Calculated properties

formula & symmetry & system & experiment & theory & remark & result \\
\hline
ZrHfSnS$_6$ & P3m1, no. 156 & with the lattice vectors of ZrHfSnSe$_6$ & - & r²SCAN+rVV10 & - & G$_{VRH}$ 15.74 GPa; Hill Young's modulus E$_H$ 35.30 GPa; elastic stiffness c11 105.3 GPa; elastic stiffness c12 16.34 GPa; elastic stiffness c13 -1.77 GPa \\
Co$_5$PbGe & P4/mmm, no. 123 & - & - & MACE-MPA-0 (machine-learned potential) & - & G$_{VRH}$ 18.85 GPa; Hill Young's modulus E$_H$ 54.31 GPa; elastic stiffness c11 202.2 GPa; elastic stiffness c12 100.9 GPa; elastic stiffness c13 149.9 GPa; elastic stiffness c33 157.3 GPa \\
magnesium metaphosphate & P-31m, no. 162 & - & - & MACE-MPA-0 (machine-learned potential) & - & G$_{VRH}$ 104.6 GPa; Hill Young's modulus E$_H$ 258.7 GPa; elastic stiffness c11 436.2 GPa; elastic stiffness c12 123.2 GPa; elastic stiffness c13 44.62 GPa; elastic stiffness c33 252.6 GPa \\
Al4SiO8 & C2/m & - & - & rigid-ion Morse (force field) & - & G$_{VRH}$ 100.1 GPa; Hill Young's modulus E$_H$ 258.0 GPa; Poisson's ratio from the Hill-averaged bulk and shear moduli 0.288; speed of sound (longitudinal, polycrystalline) 9.603 km s⁻¹; polycrystalline transverse sound velocity 5.237 km s⁻¹; Debye temperature (elastic) 828.8 K \\
Fe3Co2Ni & P-3m1 & - & - & MACE-MPA-0 (machine-learned potential) & - & G$_{VRH}$ 77.85 GPa; Hill Young's modulus E$_H$ 205.6 GPa; elastic stiffness c11 337.4 GPa; elastic stiffness c12 134.2 GPa; elastic stiffness c13 99.50 GPa; elastic stiffness c33 377.6 GPa \\
CoPdTi2 & Pm & - & - & EAM (force field) & doubtful: it relaxed to a cell whose proportions differ from the given one's by over 8% & G$_{VRH}$ 35.77 GPa; Hill Young's modulus E$_H$ 98.95 GPa; Poisson's ratio from the Hill-averaged bulk and shear moduli 0.383; speed of sound (longitudinal, polycrystalline) 5.197 km s⁻¹; polycrystalline transverse sound velocity 2.263 km s⁻¹; Debye temperature (elastic) 305.1 K \\
Pb$_3$Si$_6$C & Imm2, no. 44 & - & - & PET-OMAD-S (machine-learned potential) & - & G$_{VRH}$ 23.96 GPa; Hill Young's modulus E$_H$ 64.26 GPa; Poisson's ratio from the Hill-averaged bulk and shear moduli 0.341; speed of sound (longitudinal, polycrystalline) 4.114 km s⁻¹; polycrystalline transverse sound velocity 2.021 km s⁻¹; Debye temperature (elastic) 238.6 K \\
Sn$_3$SiC & Ima2, no. 46 & - & - & PET-OMAD-S (machine-learned potential) & - & G$_{VRH}$ 16.83 GPa; Hill Young's modulus E$_H$ 47.07 GPa; Poisson's ratio from the Hill-averaged bulk and shear moduli 0.398; speed of sound (longitudinal, polycrystalline) 3.909 km s⁻¹; polycrystalline transverse sound velocity 1.607 km s⁻¹; Debye temperature (elastic) 198.9 K \\
CSe2 & C2/c & - & - & rVV10 & - & G$_{VRH}$ 4.17 GPa; Hill Young's modulus E$_H$ 10.89 GPa; Poisson's ratio from the Hill-averaged bulk and shear moduli 0.306 \\
Ga$_2$AlN$_2$P & Imm2, no. 44 & - & - & DFT-LDA & - & G$_{VRH}$ 80.53 GPa; Hill Young's modulus E$_H$ 206.1 GPa; Poisson's ratio from the Hill-averaged bulk and shear moduli 0.279; empirically estimated Vickers hardness 12.16 GPa; speed of sound (longitudinal, polycrystalline) 7.579 km s⁻¹ \\
Nb$_4$Ru$_5$Cu & C2/m, no. 12 & - & - & PET-MAD-S 1.6 (machine-learned potential) & - & G$_{VRH}$ 75.87 GPa; Hill Young's modulus E$_H$ 202.4 GPa; Poisson's ratio from the Hill-averaged bulk and shear moduli 0.334; speed of sound (longitudinal, polycrystalline) 5.460 km s⁻¹; polycrystalline transverse sound velocity 2.727 km s⁻¹; Debye temperature (elastic) 366.8 K \\
SrPtSn2Ge & I4mm & - & - & PET-OMat-S (machine-learned potential) & - & G$_{VRH}$ 19.35 GPa; Hill Young's modulus E$_H$ 52.27 GPa; elastic stiffness c11 80.27 GPa; elastic stiffness c12 39.30 GPa; elastic stiffness c13 51.73 GPa; elastic stiffness c33 80.30 GPa \\
TaCoCu$_4$ & F-43m, no. 216 & - & - & EAM (force field) & - & G$_{VRH}$ 57.91 GPa; Hill Young's modulus E$_H$ 153.2 GPa; elastic stiffness c11 207.3 GPa; elastic stiffness c12 112.2 GPa; elastic stiffness c44 66.08 GPa; Poisson's ratio from the Hill-averaged bulk and shear moduli 0.323 \\
Ba$_2$InO$_4$ & I4/mmm, no. 139 & - & - & SevenNet-l3i5 (machine-learned potential) & - & G$_{VRH}$ 36.63 GPa; Hill Young's modulus E$_H$ 95.84 GPa; elastic stiffness c11 134.8 GPa; elastic stiffness c12 49.08 GPa; elastic stiffness c13 59.33 GPa; elastic stiffness c33 147.1 GPa \\
Ta2MnIn & P4/mmm & - & - & r²SCAN & doubtful: differences from other cells or methods may come from unequal k-meshes, smearings or other settings & G$_{VRH}$ 75.98 GPa; Hill Young's modulus E$_H$ 198.3 GPa; elastic stiffness c44 55.72 GPa \\
NbRuGe & P-6m2, no. 187 & - & - & PET-OMAD-S (machine-learned potential) & - & G$_{VRH}$ 75.69 GPa; Hill Young's modulus E$_H$ 202.5 GPa; elastic stiffness c11 353.6 GPa; elastic stiffness c12 202.4 GPa; elastic stiffness c13 106.8 GPa; elastic stiffness c33 343.8 GPa \\
Ba2 Bi1 Hf1 O6 & P-1, No. 2 & - & - & MACE-MPA-0 (machine-learned potential) & doubtful & G$_{VRH}$ 54.44 GPa; Hill Young's modulus E$_H$ 143.1 GPa; Poisson's ratio from the Hill-averaged bulk and shear moduli 0.314; speed of sound (longitudinal, polycrystalline) 5.054 km s⁻¹; polycrystalline transverse sound velocity 2.632 km s⁻¹; Debye temperature (elastic) 347.8 K \\
GeTl$_2$S$_4$ & C2/m, no. 12 & - & - & PET-MAD-S 1.6 (machine-learned potential) & - & G$_{VRH}$ 17.34 GPa; Hill Young's modulus E$_H$ 44.95 GPa; Poisson's ratio from the Hill-averaged bulk and shear moduli 0.296; speed of sound (longitudinal, polycrystalline) 3.121 km s⁻¹; polycrystalline transverse sound velocity 1.678 km s⁻¹; Debye temperature (elastic) 194.8 K \\
U$_2$NiAgSn$_2$ & P-6m2, no. 187 & - & - & PET-OMat-S (machine-learned potential) & - & G$_{VRH}$ 43.14 GPa; Hill Young's modulus E$_H$ 112.1 GPa; elastic stiffness c11 151.5 GPa; elastic stiffness c12 90.56 GPa; elastic stiffness c13 61.00 GPa; elastic stiffness c33 122.2 GPa \\
NiIr7 & I4/mmm & on the lattice of NiCu7 & - & MACE-MPA-0 (machine-learned potential) & - & G$_{VRH}$ 364.3 GPa; Hill Young's modulus E$_H$ 961.6 GPa; elastic stiffness c11 1296 GPa; elastic stiffness c12 699.2 GPa; elastic stiffness c13 684.5 GPa; elastic stiffness c33 1268 GPa \\
lead pyrotantalate & Fd-3m, no. 227 & with the lattice vectors of Ca$_2$Ta$_2$O$_7$ & - & MACE-MPA-0 (machine-learned potential) & - & G$_{VRH}$ 80.60 GPa; Hill Young's modulus E$_H$ 216.4 GPa; elastic stiffness c11 309.5 GPa; elastic stiffness c12 188.6 GPa; elastic stiffness c44 97.74 GPa; Poisson's ratio from the Hill-averaged bulk and shear moduli 0.342 \\
TiMnIrSn & F-43m & - & - & BLYP & - & G$_{VRH}$ 77.68 GPa; Hill Young's modulus E$_H$ 203.2 GPa; elastic stiffness c11 277.1 GPa; elastic stiffness c12 125.6 GPa; elastic stiffness c44 79.02 GPa \\
BaMn2F6 & P-31m & - & - & GGA-PBEsol & - & G$_{VRH}$ 18.08 GPa; Hill Young's modulus E$_H$ 49.26 GPa; elastic stiffness c11 86.81 GPa; elastic stiffness c12 55.09 GPa; elastic stiffness c13 48.48 GPa; elastic stiffness c33 67.09 GPa \\
tin dioxide & Pbca, no. 61 & - & SnO2 (P42/mnm): shear modulus 98 GPa (polycrystal, 293 K), Young's modulus 236 GPa (298 K), Poisson's ratio 0.29 (single crystal, Voigt-Reuss-Hill average of ultrasonic elastic constants), longitudinal speed of sound 7.05 km/s, Debye temperature 570 K; SnO2 (cassiterite, P42/mnm): transverse speed of sound 3.4 km/s (mean value for mineral) & GGA-PBEsol & - & G$_{VRH}$ 71.63 GPa; Hill Young's modulus E$_H$ 187.9 GPa; Poisson's ratio from the Hill-averaged bulk and shear moduli 0.311; speed of sound (longitudinal, polycrystalline) 6.327 km s⁻¹; polycrystalline transverse sound velocity 3.312 km s⁻¹; Debye temperature (elastic) 471.8 K \\
Nb5Mo3 & P4/mmm & - & - & PET-OMat-S (machine-learned potential) & - & G$_{VRH}$ 45.53 GPa; Hill Young's modulus E$_H$ 126.9 GPa; elastic stiffness c11 313.1 GPa; elastic stiffness c12 143.4 GPa; elastic stiffness c13 142.2 GPa; elastic stiffness c33 300.9 GPa \\
Cs2NaInBr6 & Fm-3m & - & - & PET-MAD-S 1.6+D3(BJ) (machine-learned potential) & - & G$_{VRH}$ 12.03 GPa; Hill Young's modulus E$_H$ 30.17 GPa; elastic stiffness c11 41.18 GPa; elastic stiffness c12 10.02 GPa; elastic stiffness c44 10.11 GPa; Poisson's ratio from the Hill-averaged bulk and shear moduli 0.254 \\
Pt$_2$Ni$_3$Pb$_4$ & P3m1, no. 156 & - & - & MACE-MPA-0 (machine-learned potential) & - & G$_{VRH}$ 32.96 GPa; Hill Young's modulus E$_H$ 88.57 GPa; elastic stiffness c11 133.7 GPa; elastic stiffness c12 81.53 GPa; elastic stiffness c13 64.06 GPa; elastic stiffness c33 162.3 GPa \\
CdLa$_2$MnO$_6$ & R-3, no. 148 & - & - & GGA-PBEsol & - & G$_{VRH}$ 35.12 GPa; Hill Young's modulus E$_H$ 97.51 GPa; elastic stiffness c11 236.3 GPa; elastic stiffness c12 126.7 GPa; elastic stiffness c13 91.45 GPa; elastic stiffness c33 224.6 GPa \\
TiV$_4$Mo & F-43m, no. 216 & - & - & GGA-PBEsol & - & G$_{VRH}$ 34.71 GPa; Hill Young's modulus E$_H$ 98.35 GPa; elastic stiffness c11 250.1 GPa; elastic stiffness c12 170.0 GPa; elastic stiffness c44 31.54 GPa; Poisson's ratio from the Hill-averaged bulk and shear moduli 0.417 \\
CrSb$_2$O$_6$ & P4$_2$/mnm, no. 136 & - & - & PET-OMat-S (machine-learned potential) & - & G$_{VRH}$ 68.69 GPa; Hill Young's modulus E$_H$ 180.5 GPa; elastic stiffness c11 201.8 GPa; elastic stiffness c12 137.4 GPa; elastic stiffness c13 113.9 GPa; elastic stiffness c33 347.4 GPa \\
CoFe6Ni7 & P4/mmm & - & - & MEAM (force field) & - & G$_{VRH}$ 74.55 GPa; Hill Young's modulus E$_H$ 196.9 GPa; elastic stiffness c11 335.5 GPa; elastic stiffness c12 91.31 GPa; elastic stiffness c13 116.2 GPa; elastic stiffness c33 325.8 GPa \\
CsSnSb & P6$_3$mc, no. 186 & - & - & MACE-MPA-0 (machine-learned potential) & - & G$_{VRH}$ 10.18 GPa; Hill Young's modulus E$_H$ 25.77 GPa; elastic stiffness c11 32.00 GPa; elastic stiffness c12 11.79 GPa; elastic stiffness c13 12.22 GPa; elastic stiffness c33 28.27 GPa \\